Calculated properties

YSc2AlN4 [Pm] by PET-OMAD-S (machine-learned potential) -> average volume per atom 13.4 Å³ per atom
CrTiCN [Cm], +3.6% [010] uniaxial strain by PET-OMat-S (machine-learned potential) -> average volume per atom 9.5 Å³ per atom
Pt3Ni5Si8 [Cm] by PBE -> average volume per atom 13.5 Å³ per atom
Co3Ni2Si10 [C2/m], +2% [001] uniaxial strain by r2SCAN -> average volume per atom 12.8 Å³ per atom
Ca3Hf3Cd2C2 [P-4m2], (001) biaxial strain, ε = +3% by r2SCAN -> average volume per atom 22.0 Å³ per atom
WNbSe2Te2 [P3m1] by rev-vdW-DF2 -> average volume per atom 23.7 Å³ per atom
ordered Sc0.75Al0.25N [Imm2] by PBEsol -> average volume per atom 12.3 Å³ per atom
ordered BaZr0.5Ti0.5O3 [Amm2], (001) biaxial strain, ε = -1.5% by PBEsol -> average volume per atom 13.5 Å³ per atom
ZrRuSi [P-62m], at 3 GPa by PBEsol -> average volume per atom 15.3 Å³ per atom [expt.: ZrRuSi (P-62m) at ambient pressure: volume = 15.78 Å³/atom (diffraction)]
SrCaBi [I4/mmm] by PBEsol -> average volume per atom 34.9 Å³ per atom
Zn3S2Se [P3m1] by Stillinger-Weber (force field) -> average volume per atom 20.9 Å³ per atom
In2AsBi [P-4m2] by LDA -> average volume per atom 25.0 Å³ per atom
fcc Cu by PBEsol -> average volume per atom 11.4 Å³ per atom [expt.: volume = 11.49 Å³/atom (180 K, diffraction)]
BaSrTi2O6 [Fm-3m] by BLYP -> average volume per atom 13.1 Å³ per atom
Sn3N4 [Fd-3m], at 20 GPa by PBEsol -> average volume per atom 12.0 Å³ per atom
ordered InTe0.5Se0.25S0.25 [P3m1] by PBE+D3(BJ) -> average volume per atom 30.9 Å³ per atom
Li4Au2GePb [R3m] by PET-OMAD-S (machine-learned potential) -> average volume per atom 16.2 Å³ per atom
AuAlTe2 [P-3m1] by PBEsol -> average volume per atom 23.8 Å³ per atom
δ-NbN by PBEsol -> average volume per atom 10.6 Å³ per atom [expt.: volume = 10.47 Å³/atom (diffraction)]
L12 Ni3Mn [Pm-3m] by PBE -> average volume per atom 11.3 Å³ per atom [expt.: volume = 11.60 Å³/atom (diffraction)]
Re3Fe3Pd2 [Amm2] by MACE-MPA-0 (machine-learned potential) -> average volume per atom 13.8 Å³ per atom
LaBiAl2O6 [P42/mcm], at 4 GPa by r2SCAN -> average volume per atom 10.6 Å³ per atom
GaAlNSb [Pmm2] by PBE -> average volume per atom 19.0 Å³ per atom
ordered ZnSn0.5Ge0.5O3 [R3], (10-10) biaxial strain, ε = -0.75% by MACE-MPA-0+D3(BJ) (machine-learned potential) -> average volume per atom 10.5 Å³ per atom